HfZr2S2Te3Se in No. 8 (Cm order with 38% unlike pairs) was studied in HSE06+D3(BJ) (remark: doubtful), where its calculated Eg equals 0.21 eV.

Within DFT-r2SCAN, MoRh8 in No. 139 (-2% biaxial strain in the (001) plane) is found to have a N(E) within ~0.2 eV of EF of 0.945 states/eV per atom, an E_strain of 17.08 meV/atom and an average in-plane stress (tensile positive) of -9.842 GPa.

Rb2MgIBr3 in No. 71 (at 3 GPa) was studied in DFT-HSE06, where its distance from I to its farthest first-shell neighbor equals 2.745 Å and its change in cell volume equals -12.63 %.

Within DFT-PBEsol, ZrRuAs in No. 157 (on the lattice of ZrRuP) is found to have a N(E) within ~0.2 eV of EF of 0.614 states/eV per atom.

CdCN2 in No. 14 (on the lattice of HgCN2) was studied in revM11, where its calculated Eg equals 8.67 eV.

VInSbF6 in No. 143 (spins 120° spiral) was studied in DFT-HSE06, where its largest local spin magnetic moment μ_spin equals 2.693 μ_B and its energy relative to the ferromagnetically initialized solution equals -0.142 meV per V atom.

Within DFT-PBEsol, Zn2Cd2SSe2Te in No. 38 is found to have an average electron effective mass of 0.07 m_0.

YbPtAs in No. 189 (at 6 GPa) was studied in DFT-HSE06 (remark: 4f levels left out), where its calculated Eg equals 0.00 eV.

HfTi5C4 in No. 156 (at 4 GPa) was studied in DFT-r2SCAN, where its atomic volume equals 12.4 Å3/atom.

CdHgZn4O6 in No. 156 was studied in WC, where its calculated Eg equals 0.00 eV.

In3Ga4P6As in No. 160 was studied in DFT-r2SCAN, where its atomic volume equals 23.0 Å3/atom.

MnRuBr6 in No. 12 was studied in vdW-DF2, where its magnetization M equals 0.76 Bohr magnetons per atom.

Within rev-vdW-DF2, As2Se5 in No. 12 is found to have a N(E) within ~0.2 eV of EF of 0.066 states/eV per atom.

Within evGW@r²SCAN, NaIn3Sb2Te2 in P-4m2 (on the lattice of AgIn3Sb2Te2) is found to have a calculated minimum direct band gap of 1.294 eV.

Within DFT-r2SCAN, Hf3Pb2 in P4/mbm is found to have an atomic volume of 23.1 Å3/atom.

Within r²SCAN-L, CoPt3 in No. 129 is found to have a magnetization M of 0.57 Bohr magnetons per atom. In the lab, Co0.25Pt0.75 (Pm-3m) shows a saturation moment per atom of 0.7 μB.